{"compound": "calcium carbonate", "space_group": "P1̄, no. 2", "method": "DFT-r2SCAN", "lattice constant a [Å]": 3.839, "lattice constant b [Å]": 5.015, "lattice constant c [Å]": 6.525}
{"compound": "PuNi₂Si₂", "space_group": "I4/mmm, no. 139", "system": "zirconium replacing plutonium (Zr(Pu)), 1 in 8", "method": "DFT-PBEsol", "lattice constant a [Å]": 3.859, "lattice constant c [Å]": 9.662, "mean distance from the doped site to its 16 nearest neighbours [Å]": 3.013, "change in volume per atom [%]": -1.006}
{"compound": "Nb₃Te₄", "space_group": "P6₃/m, no. 176", "method": "DFT-r2SCAN", "lattice constant a [Å]": 10.80, "lattice constant c [Å]": 3.667, "experiment": "a = 10.671, c = 3.647 Å (X-ray powder diffraction)"}
{"compound": "Fe₄Co₂SnSi", "space_group": "P4̄m2, no. 115", "system": "ruthenium replacing iron (Ru(Fe)) (13-fold site), 1 in 16", "method": "DFT-r2SCAN", "lattice constant a [Å]": 4.075, "lattice constant c [Å]": 5.881, "mean distance from the doped site to its 13 nearest neighbours [Å]": 2.671, "change in volume per atom [%]": 1.003}
{"compound": "ScHf₄N₅", "space_group": "C2/m, no. 12", "system": "oxygen replacing nitrogen (O(N)) (site 1 of 3), 1 in 15", "method": "DFT-r2SCAN", "lattice constant a [Å]": 5.539, "lattice constant b [Å]": 3.197, "lattice constant c [Å]": 13.18, "mean distance from the doped site to its 6 nearest neighbours [Å]": 2.348, "change in volume per atom [%]": 0.171}
{"compound": "Sc₄In₃N₇", "space_group": "Imm2, no. 44", "system": "aluminum replacing indium (Al(In)) (site 3 of 3), 1 in 6", "method": "DFT-r2SCAN", "lattice constant a [Å]": 3.207, "lattice constant b [Å]": 4.542, "lattice constant c [Å]": 22.34, "mean distance from the doped site to its 6 nearest neighbours [Å]": 2.146, "change in volume per atom [%]": -2.572}
{"compound": "AuCu3", "space_group": "I4/mmm", "method": "DFT-r2SCAN", "lattice constant a [Å]": 3.742, "lattice constant c [Å]": 7.449}
{"compound": "antiperovskite Sm₃AlC", "system": "silicon replacing aluminum (Si(Al)), 1 in 8", "method": "DFT-PBEsol", "lattice constant a [Å]": 4.928, "mean distance from the doped site to its 12 nearest neighbours [Å]": 3.434, "change in volume per atom [%]": -0.684}
{"compound": "Mo₅Al₃", "space_group": "I4/mcm, no. 140", "method": "DFT-r2SCAN", "lattice constant a [Å]": 9.915, "lattice constant c [Å]": 4.965, "density [g/cm³]": 7.631, "mean distance to the nearest neighbour [Å]": 2.564, "shortest distance between two atoms [Å]": 2.482}
{"compound": "Ti5C3P2", "space_group": "R-3m", "method": "DFT-r2SCAN", "lattice constant a [Å]": 3.172, "lattice constant c [Å]": 41.62}
{"compound": "SiSn", "space_group": "C2, no. 5", "method": "DFT-r2SCAN", "lattice constant a [Å]": 5.999, "lattice constant b [Å]": 30.17, "lattice constant c [Å]": 4.227}
{"compound": "cerium disilicide", "space_group": "I4₁/amd, no. 141", "system": "germanium replacing silicon (Ge(Si)), 1 in 20", "method": "DFT-r2SCAN", "lattice constant a [Å]": 4.102, "lattice constant c [Å]": 14.16, "mean distance from the doped site to its 3 nearest neighbours [Å]": 2.430, "change in volume per atom [%]": 0.552}
{"compound": "Nb₇C₃N₄", "space_group": "P6̄m2, no. 187", "system": "phosphorus replacing nitrogen (P(N)) (site 2 of 2), 25% P", "method": "DFT-r2SCAN", "lattice constant a [Å]": 3.036, "lattice constant c [Å]": 20.72, "mean distance from the doped site to its 6 nearest neighbours [Å]": 2.518, "change in volume per atom [%]": 6.136}
{"compound": "AuNbS₃", "space_group": "P2₁/m, no. 11", "system": "titanium replacing niobium (Ti(Nb)), 1 in 6", "method": "r2SCAN+D3(BJ)", "lattice constant a [Å]": 7.456, "lattice constant b [Å]": 3.248, "lattice constant c [Å]": 9.110, "mean distance from the doped site to its 7 nearest neighbours [Å]": 2.479, "change in volume per atom [%]": -0.600}
{"compound": "Y₄SnTe₄", "space_group": "C2/m, no. 12", "method": "DFT-r2SCAN", "lattice constant a [Å]": 14.63, "lattice constant b [Å]": 4.380, "lattice constant c [Å]": 10.76, "density [g/cm³]": 5.477, "mean distance to the nearest neighbour [Å]": 3.080, "β of the conventional cell [°]": 120.1}
{"compound": "Pt₄S₃Se₅", "space_group": "Cm, no. 8", "method": "HSE06+D3", "lattice constant a [Å]": 12.12, "lattice constant b [Å]": 3.646, "lattice constant c [Å]": 12.14, "density [g/cm³]": 8.851, "mean distance to the nearest neighbour [Å]": 2.431, "β of the conventional cell [°]": 117.3}
{"compound": "Fe₂CoPt₃", "system": "(010)-cut slab, about 11 Å thick ({110} on the underlying tetragonal axes)", "method": "DFT-PBEsol", "lattice constant a [Å]": 3.787, "lattice constant b [Å]": 7.416, "mean distance to the nearest neighbour [Å]": 2.585, "height between the outermost atoms [Å]": 9.402}
{"compound": "Ni₉Sn₂Sb", "space_group": "P4/mmm, no. 123", "system": "platinum replacing nickel (Pt(Ni)) (site 4 of 4), 1 in 36", "method": "DFT-r2SCAN", "lattice constant a [Å]": 3.698, "lattice constant c [Å]": 11.12, "mean distance from the doped site to its 12 nearest neighbours [Å]": 2.668, "change in volume per atom [%]": 1.005}
{"compound": "WRuB₄", "space_group": "P6̄m2, no. 187", "system": "vanadium replacing tungsten, 1 in 4", "method": "DFT-r2SCAN", "lattice constant a [Å]": 2.903, "lattice constant c [Å]": 7.477, "mean distance from the doped site to its 8 nearest neighbours [Å]": 2.259, "change in volume per atom [%]": -1.164}
{"compound": "Co₄NiSi₅", "space_group": "P4/m, no. 83", "method": "DFT-r2SCAN", "remark": "doubtful: the cell may not be fully relaxed", "lattice constant a [Å]": 6.301, "lattice constant c [Å]": 2.649}
{"compound": "orthorhombic perovskite scandium aluminate", "system": "cobalt replacing scandium (Co(Sc)), 1 in 8", "method": "DFT-r2SCAN", "lattice constant a [Å]": 5.201, "lattice constant b [Å]": 7.195, "lattice constant c [Å]": 4.937, "mean distance from the doped site to its 8 nearest neighbours [Å]": 2.296, "change in volume per atom [%]": -0.506}
{"compound": "YCu₆Ga₆", "space_group": "C2/m, no. 12", "system": "silicon replacing gallium (Si(Ga)) (site 3 of 3), 1 in 12", "method": "DFT-r2SCAN", "lattice constant a [Å]": 9.800, "lattice constant b [Å]": 8.648, "lattice constant c [Å]": 5.112, "mean distance from the doped site to its 6 nearest neighbours [Å]": 2.473, "change in volume per atom [%]": -0.469}
{"compound": "NiCuAl2", "space_group": "Fm-3m", "system": "Li substituting for Cu, 1 in 8", "method": "DFT-r2SCAN", "lattice constant a [Å]": 5.813, "mean distance from the doped site to its 8 nearest neighbours [Å]": 2.521, "change in volume per atom [%]": 0.177}
{"compound": "Cu₃Sn", "space_group": "P6₃/mmc, no. 194", "system": "platinum replacing copper (Pt(Cu)), 16.7% Pt", "method": "DFT-r2SCAN", "lattice constant a [Å]": 5.550, "lattice constant c [Å]": 4.332, "mean distance from the doped site to its 12 nearest neighbours [Å]": 2.747, "change in volume per atom [%]": 3.391}